Simulation summary

HISS+SOC gives MoN3Y (space group C2/c, monoclinic) a calculated Eg^dir of 3.639 eV.

HSE predicts that a (11-20) slab of CuHfNS (space group R-3m, rhombohedral) (3.6-Å-thick slab) has a calculated Eg^dir of 1.896 eV.

HSE predicts that a (110) film of Ba2AuSb (about 12 Å thick (on the ordered crystal's own axes), with Bi for the outermost Sb) has a calculated Eg^dir of 0.886 eV.

GGA-PBEsol gives a (1 0 0) slab of FH4Na5 (space group C2/m, monoclinic) (9.7-Å-thick slab) a calculated Eg^dir of 2.400 eV.

LDA gives a 2D slab of F2O6P2Sn (space group P-3, trigonal) (thickness of 2 layers) a calculated Eg^dir of 4.880 eV.

LDA gives the (110) surface of GaAlNAs (space group Pmn21) (12.6 Å film) a calculated Eg^dir of 0.231 eV.

HSEsol predicts that a (1 0 0) slab of Mg3Se4Sn (space group I-42m, tetragonal) (15.4-Å-thick slab) has a calculated Eg^dir of 0.361 eV.

HISS+SOC gives TlCdAsBr6 (space group P312) a calculated Eg^dir of 3.570 eV and a hole effective mass (harmonic mean over directions) of 1.113 m_0.

LDA gives a 2D slab of indium(II) sulfide (space group R-3m, rhombohedral) (1L nanosheet) a calculated Eg^dir of 1.674 eV. When bulk InS (β, orthorhombic) is measured, the smallest direct gap is 2.58 eV.

HSE gives AuCs2CuI6 (space group I4/mmm, tetragonal) a calculated Eg^dir of 1.613 eV.

HISS+SOC gives the (101) surface of Cs2PoCl2Br4 (space group I4/mmm) (18.8 Å film) a calculated Eg^dir of 2.951 eV.

HSEsol gives a (0 1 0) slab of InSb3Se6 (space group P21/m, monoclinic) (4.1-Å-thick slab) a calculated Eg^dir of 2.043 eV.

HSE03+SOC gives the (100) surface of CaMgGe (space group Pnma) (11.1 Å film) a calculated Eg^dir of 0.296 eV.

HSE predicts that a (0 1 0) slab of NaPSe3 (space group C2/m, monoclinic) (7.7-Å-thick slab) has a calculated Eg^dir of 2.234 eV.

r²SCAN gives N2OZr2 (space group C2/m, monoclinic) a calculated Eg^dir of 2.408 eV.

HISS predicts that a (1 0 0) slab of Ba2ClInO3 (space group P4/nmm, tetragonal) (4.2-Å-thick slab) has a calculated Eg^dir of 3.913 eV.

HSE gives the (010) surface of Cs2AgCl7 (space group I4/mmm) (3.8 Å film) a calculated Eg^dir of 1.555 eV.

HSEsol gives MgPb3S5Sn (space group R3m, rhombohedral) a calculated Eg^dir of 0.686 eV.

HSE predicts that orthorhombic thallous bromide has a calculated Eg^dir of 2.719 eV. Experiment gives TlBr (Pm-3m) a smallest direct gap of 3.05 eV (optical).

r²SCAN predicts that the (001) surface of ScSeS (space group C2/m) (20.2 Å film) has a calculated Eg^dir of 1.357 eV.

HSE gives the (11-20) surface of MgAuP (space group P3m1) (8.2 Å film) a calculated Eg^dir of 1.002 eV.

r2SCAN+D3(BJ) predicts that a 2D slab of S4TeZr (space group P2/m, monoclinic) (thickness of 3 layers) has a calculated Eg^dir of 1.331 eV.

rVV10 gives a 2D slab of Ga2STe (space group C2/m, monoclinic) (1L nanosheet) a calculated Eg^dir of 1.120 eV.

HISS gives a (11-20) slab of Al2InPSb2 (space group P3m1, trigonal) (4.3-Å-thick slab) a calculated Eg^dir of 2.515 eV.